LiCaYF6 [P3] / r²SCAN, Reuss's bound at 300 K / Reuss bulk modulus at 300 K by r2SCAN 76.2 GPa
Rb2CN2 [C2/m] / r²SCAN, Reuss's bound at 300 K / Reuss bulk modulus at 300 K by r2SCAN 26 GPa
ThMnSbN [P4/nmm] / r²SCAN+rVV10, Reuss's bound at 300 K / Reuss bulk modulus at 300 K by r2SCAN 71 GPa
LiCu₂Ge [Fm3̄m, No. 225] / r²SCAN, Reuss's bound at 300 K / Reuss bulk modulus at 300 K by r2SCAN 92.4 GPa
ScPdAs [P-62m] / r²SCAN, Reuss's bound at 300 K / Reuss bulk modulus at 300 K by r2SCAN 121.7 GPa
Li₂NdIn [Fm3̄m, No. 225] / r²SCAN, Reuss's bound at 300 K / Reuss bulk modulus at 300 K by r2SCAN 40.1 GPa
ZnAl₂O₄ spinel [Fd3̄m, No. 227] / r²SCAN, Reuss's bound at 300 K / Reuss bulk modulus at 300 K by r2SCAN 204.7 GPa [experiment: bulk modulus 211 GPa (polycrystal)]
Sr₄Zn₂Sn₃N₈ [P3̄m1, No. 164] / r²SCAN+rVV10, Reuss's bound at 300 K / Reuss bulk modulus at 300 K by r2SCAN 134 GPa
BeCN₂ [Cm, No. 8] / r²SCAN+rVV10, Reuss's bound at 300 K / Reuss bulk modulus at 300 K by r2SCAN 108 GPa
SrPt3Al2 [P6/mmm] / r²SCAN, Reuss's bound at 300 K / Reuss bulk modulus at 300 K by r2SCAN 132 GPa
TaNiB2 [Pnma] / r²SCAN, Reuss's bound at 300 K / Reuss bulk modulus at 300 K by r2SCAN 290.1 GPa
KOH·2H₂O [P4mm, No. 99] / r²SCAN+rVV10, Reuss's bound at 300 K / Reuss bulk modulus at 300 K by r2SCAN 18 GPa